First-principles data

MnCoNi6 in P4/mmm by PBEsol -> V/N 10.6 Å^3/atom
In4NPAs2 in R3m by PBE -> V/N 25.2 Å^3/atom
Sr4CuCoN4 in C2/m, +0.5% biaxial strain in the (001) plane by r²SCAN -> V/N 18.4 Å^3/atom
ordered Ge0.875Sn0.125 in R3 by LDA -> V/N 21.5 Å^3/atom
Cd2V2O7 in C2/m, -2.4% biaxial strain in the (001) plane by PET-MAD-S 1.6 (machine-learned potential) -> V/N 13.8 Å^3/atom; vs observed: unstrained Cd2V2O7 (P-1): volume = 12.79 Å³/atom (296 K, diffraction)
LaScB2O6 in R-3, -1.5% uniaxial strain parallel to [11-20] by PBEsol -> V/N 11.7 Å^3/atom
TaGe in F-43m by PBE -> V/N 25.1 Å^3/atom
Sr3Co4Ga4 in I-43m by PBE -> V/N 19.7 Å^3/atom
ZnS in Fm-3m, at 12 GPa by PBE -> V/N 15.1 Å^3/atom; vs observed: ZnS (8-layer polytype, P63mc) at ambient pressure: volume = 19.71 Å³/atom (diffraction)
YIn2AlN4 in I4/mmm by MACE-MPA-0 (machine-learned potential) -> V/N 12.5 Å^3/atom
AlB2P2As in Imm2 by PET-OMAD-S (machine-learned potential) -> V/N 14.8 Å^3/atom
TiVO4 in I41md by SevenNet-0 (machine-learned potential) -> V/N 10.6 Å^3/atom
Sr2TiSnO6 in P4/mmm, at 2 GPa by PET-OMAD-S (machine-learned potential) -> V/N 12.4 Å^3/atom
LuTaO4 in P-4m2 by PET-OMAD-S (machine-learned potential) -> V/N 11.1 Å^3/atom; vs observed: LuTaO4 (P2/c): volume = 11.92 Å³/atom (diffraction)
Hf2ZrTiO8 in P-42m, -2% uniaxial strain parallel to [110] by MACE-MPA-0 (machine-learned potential) -> V/N 11.1 Å^3/atom
La3ScO6 in R3, -0.8% biaxial strain in the (0001) plane by PET-OMAD-S+D3(BJ) (machine-learned potential) -> V/N 16.8 Å^3/atom